{"compound": "intermetallic TaAu5", "space_group": "C2/m, No. 12", "method": "hybrid DFT (HSE06)", "remark": "doubtful: it includes the strain energy of another functional's geometry", "formation energy [eV atom⁻¹]": 0.04}
{"compound": "Sr4Bi2S", "space_group": "I4/mmm", "method": "DFT (LDA)", "volume per atom [A^3/atom]": 35.6}
{"compound": "P2S7", "space_group": "P-1", "method": "r²SCANh", "calculated largest E_g near the Fermi energy [eV]": 2.882, "calculated gap between the highest occupied and lowest unoccupied levels [eV]": 2.882}
{"compound": "Co2AlSi2", "space_group": "P-3m1", "system": "As substituting for Co, 16.7% As", "method": "DFT-PBEsol", "mean density of states in a window of roughly ±0.4 eV centred on E_F [states/eV per atom]": 0.352}
{"compound": "AgSeF5", "space_group": "Cc", "method": "hybrid DFT (HSE06)", "calculated largest E_g near the Fermi energy [eV]": 5.229, "calculated gap between the highest occupied and lowest unoccupied levels [eV]": 5.229, "modulus of rigidity (Hill average) [GPa]": 3.59, "E_VRH [GPa]": 9.29, "Poisson's ratio ν_H in the Hill approximation": 0.292}
{"compound": "Cs2PdSeTe", "space_group": "Cm", "system": "Bi substituting for Te, 1 in 7", "method": "hybrid DFT (HSE06)", "calculated largest E_g near the Fermi energy [eV]": 0.713, "calculated gap between the highest occupied and lowest unoccupied levels [eV]": 0.713, "net magnetic moment of the simulation cell (spin only) [Bohr magnetons]": 1, "largest atomic spin magnetic moment [Bohr magnetons]": 0.281}
{"compound": "Cu2Cr3SbS8", "space_group": "R-3m, No. 166", "method": "DFT-PBEsol", "mean density of states in a window of roughly ±0.4 eV centred on E_F [states/eV per atom]": 0.384, "spin polarisation near the Fermi level [%]": 53.42, "largest atomic spin magnetic moment [Bohr magnetons]": 2.550}
{"compound": "ordered GaTe0.5Se0.5", "space_group": "C2/m, No. 12", "system": "free-standing 2D crystal, 2-layer stack", "experiment": "GaTe0.5Se0.5 (alloy, monoclinic, C2/m): band gap = 1.8 eV (nanostructure, photoluminescence)", "method": "DFT (LDA)", "calculated lowest direct bandgap [eV]": 1.104}
{"compound": "Hf6CN5(010) slab", "space_group": "Cmmm, No. 65", "system": "6.8 Å thick film", "method": "r²SCAN+rVV10+SOC", "remark": "doubtful", "work function [eV]": 2.17}
{"compound": "Y6RuIn2", "space_group": "P-62m", "system": "neutral In-on-Y antisite (13-fold site), 54-atom cell, from the pure elements", "method": "PET-OMAD-S (machine-learned potential)", "E_f [eV]": -0.02}
{"compound": "ordered NiZr0.25Ti0.75", "space_group": "I4/mmm, No. 139", "method": "EAM (force field)", "remark": "doubtful", "modulus of rigidity (Hill average) [GPa]": 46.49, "E_VRH [GPa]": 125.0, "highest phonon frequency at q = 0 for the cell used in the calculation [cm^-1]": 301.9, "Poisson's ratio ν_H in the Hill approximation": 0.344, "speed of sound (longitudinal, polycrystalline) [km s⁻¹]": 5.377, "transverse sound velocity v_t of the polycrystalline aggregate [km s⁻¹]": 2.623}
{"compound": "ZrSnSe4", "space_group": "P21/m", "system": "sheet, 1 layer", "method": "rVV10", "reciprocal of the direction-averaged inverse hole effective mass [mₑ]": 0.282}
{"compound": "intermetallic CoPt2(100) slab", "space_group": "I4/mmm, No. 139", "system": "5.4 Å thick film", "method": "MACE-MPA-0 (machine-learned potential)", "surface energy σ [J m-2]": 1.98}
{"compound": "intermetallic RuRhPt2Al4", "space_group": "P4mm, No. 99", "method": "mBEEF", "remark": "doubtful: it includes the strain energy of another functional's geometry", "formation energy [eV atom⁻¹]": -1.14}
{"compound": "intermetallic V4WRu", "space_group": "Cmmm, No. 65", "method": "MACE-MPA-0 (machine-learned potential)", "formation energy [eV atom⁻¹]": -0.20}
{"compound": "intermetallic Mg2Y2Cu(100) slab", "space_group": "Ibam, No. 72", "system": "6.4 Å thick film", "method": "DFT (r2SCAN)", "mean nearest-neighbour distance [Å]": 2.837, "vertical distance between the film's topmost and bottommost nuclei [Å]": 5.568, "shortest interatomic distance [Å]": 2.722}